Calculated properties

intermetallic Co₉Ga₈Sn₂ [P4/mmm] by r2SCAN -> K0 158 GPa
Zr₃Te₈O₂₂ [P-1] by r2SCAN -> K0 28 GPa
Te₃SO₁₂ [P-1] by r2SCAN+D4 -> K0 58 GPa
In₅Ge₄Se₁₄ [C2/m] by r2SCAN+rVV10 -> K0 32 GPa
yttrium hafnium nitride (Y₇HfN₈) [Fm-3m] by r2SCAN -> K0 184 GPa
C14 MoBe₂ [P6₃/mmc] by r2SCAN -> K0 205 GPa
spinel Lu₂CdSe₄ by r2SCAN+rVV10 -> K0 63 GPa
ZrMo2O8 [C2/c] by r2SCAN -> K0 103 GPa [experiment: ZrMo2O8 (ε): bulk modulus = 74 GPa]
In4Nb7Mo5O24 [Cm] by r2SCAN -> K0 48 GPa
lithium aluminum carbide (LiAlC) [F-43m] by r2SCAN+rVV10 -> K0 138 GPa
HfNiGe [F-43m] by r2SCAN -> K0 157 GPa
Cs3B3Te2Se4 [C2/c] by r2SCAN+rVV10 -> K0 19 GPa
cadmium zinc tin oxide (CdZnSn₂O₆) [R3] by r2SCAN -> K0 186 GPa
aluminum arsenate [I4₁md] by r2SCAN+rVV10 -> K0 239 GPa [experiment: AlAsO4 (low-quartz type, P3121): bulk modulus = 36 GPa (single crystal, single-crystal X-ray diffraction in diamond-anvil cell)]
tantalum molybdenum boride (TaMo₂B₂) [P4/mbm] by LDA -> K0 316 GPa
Cs₂CuSbSe₄ [Fddd] by r2SCAN+rVV10 -> K0 15 GPa